Ti3Ag in Pm-3m
functional: r²SCAN
density of states at the Fermi level: 2.126 states/eV per atom
mean Fermi velocity: 1.421 10⁵ m/s

SnGe3Se4 in C2/m, No. 12
functional: r²SCAN
calculated band gap: 0.00 eV

β-NiZn in Pm-3m
functional: PET-OMat-S (machine-learned potential)
volume: 12.0 Å³ per atom
observed: volume = 12.30 Å³/atom (diffraction)

Ag2AuSn in Fm-3m, No. 225
functional: MACE-MPA-0 (machine-learned potential)
remark: without LO-TO splitting
highest zone-center phonon frequency: 116 cm⁻¹

MnFeCo2 in P4mm, No. 99, uniaxial [100] strain of +1%
functional: MEAM (force field)
volume: 11.5 Å³ per atom

BeCd4Zn3Se8 in Pm, No. 6
functional: MACE-MPA-0+D3(BJ) (machine-learned potential)
shear modulus (Hill average): 18.54 GPa
Young's modulus (Hill average): 50.01 GPa

rock-salt CdTe in Fm-3m
functional: r²SCAN
density of states within about 0.2 eV of the Fermi level: 0.335 states/eV per atom
mean Fermi velocity: 5.188 10⁵ m/s

Ba3Ni2MoO9 in P63/mmc, No. 194
functional: PBE+U
calculated gap between filled and empty bands at the mesh's k-points, which can be wider than the band gap (0 if under 0.1 eV): 0.00 eV

O1-NiO2 in P-3m1, -0.75% biaxial strain in the (0001) plane
functional: PET-OMAD-S+D3(BJ) (machine-learned potential)
volume: 9.7 Å³ per atom

Ge5Si3 in P3m1, at 0.5 GPa
functional: PBE
lattice constant a: 3.976 Å
lattice constant c: 13.06 Å
density: 4.156 g/cm³
mean distance to the nearest neighbour: 2.428 Å
shortest distance from Ge to its first shell of neighbours: 2.413 Å
longest distance from Ge to its first shell of neighbours: 2.486 Å

Y3Sn6N11 in P4bm, No. 100
functional: HSE06@PBE
calculated band gap: 1.97 eV

MnFeCo in I4mm, No. 107
functional: MEAM (force field)
volume: 11.7 Å³ per atom

Ti2RuFeO6 in R3, -2.25% uniaxial strain along [11-20]
functional: PET-MAD-S 1.6 (machine-learned potential)
volume: 9.8 Å³ per atom

MnFe2CoNi8 in P4/mmm, No. 123
functional: PBE
volume: 11.2 Å³ per atom

HfZrN2 in P4/mmm, No. 123
functional: SCAN
remark: doubtful: it includes the strain energy of another functional's geometry
formation energy: -1.97 eV per atom

CsCl-type NiAl
functional: LDA
bulk modulus: 186 GPa
observed: bulk modulus = 158 GPa

Sn2GeSiO8 in P2/m, +2.25% biaxial strain in the (001) plane, other dimensions held
functional: PBE
mean distance to the nearest neighbour: 1.930 Å
shortest distance from Si to its first shell of neighbours: 1.789 Å
longest distance from Si to its first shell of neighbours: 1.936 Å

InGaAsSb in R3m
functional: PBE
lattice constant a: 4.387 Å
lattice constant c: 21.47 Å
density: 5.307 g/cm³
mean distance to the nearest neighbour: 2.590 Å
shortest distance from In to its first shell of neighbours: 2.686 Å
longest distance from In to its first shell of neighbours: 2.870 Å

BaPbSr2Hf4O12 in I4/mmm, No. 139, (001) in-plane biaxial strain of +1%, no out-of-plane cell relaxation
functional: PBEsol
remark: doubtful
hole mass (harmonic mean over directions): 1.291 m_e

Ti4Ru5Ni in P4/mmm, No. 123
functional: MACE-MPA-0 (machine-learned potential)
formation energy: -0.54 eV per atom

rock-salt AgCl in Fm-3m, +1.5% biaxial strain in the (110) plane
functional: PBE
calculated smallest direct gap: 2.838 eV
observed: unstrained AgCl (Fm-3m): smallest direct gap = 5.1 eV (roughly, at an unstated temperature, from the absorption edge)

BaSrHf2O6 in P4/mmm, No. 123
functional: PBE0
calculated smallest direct gap: 6.262 eV

InGaPAs in P3m1, No. 156
functional: HSE06
calculated band gap: 1.14 eV

D019 Ti3Al, strained +3.6% in shear between [0001] and [1-100]
functional: LDA
energy relative to the unstrained cell: 3.823 meV/atom
shear stress: 2.181 GPa

Ru3IrO8 in Cmmm, No. 65, +1% (010) biaxial strain
functional: r²SCAN
calculated band gap: 0.00 eV

cubic CaRuO3 in Pm-3m, No. 221, lattice fixed to that of SrRuO3
functional: r²SCAN
density of states within about 0.2 eV of the Fermi level: 0.226 states/eV per atom
spin polarisation near the Fermi level: -69.61 %
largest spin moment on one atom: 1.156 μB

AlGaAs2 in Pmn21, No. 31
functional: GFN1-xTB (tight binding)
volume: 22.8 Å³ per atom

InGaN2 in P-4m2, No. 115
functional: LDA
calculated smallest direct gap: 0.526 eV
observed: In0.5Ga0.5N (alloy, wurtzite, P63mc): band gap = 1.75 eV (film, 295 K, optical absorption)

Al5P2As3 in R3m, No. 160, (0001) in-plane biaxial strain of +1%, no out-of-plane cell relaxation
functional: PBE
lowest optical phonon at the zone centre (negative if imaginary): 55.20 cm⁻¹
mean electronic relative permittivity: 9.033
long-wavelength refractive index (mean over directions): 3.006

ZrMnAuIn in P4mm, No. 99
functional: PBEsol
density of states within about 0.2 eV of the Fermi level: 0.788 states/eV per atom
mean Fermi velocity: 3.261 10⁵ m/s
spin polarisation near the Fermi level: -47.39 %
largest spin moment on one atom: 3.143 μB

WMoO6 in P21/m, No. 11, uniaxial [010] strain of -1.6%
functional: PBE
calculated band gap: 1.26 eV

HfTi3O8 in Pmmm, No. 47
functional: GFN1-xTB (tight binding)
hole mass (harmonic mean over directions): 0.808 m_e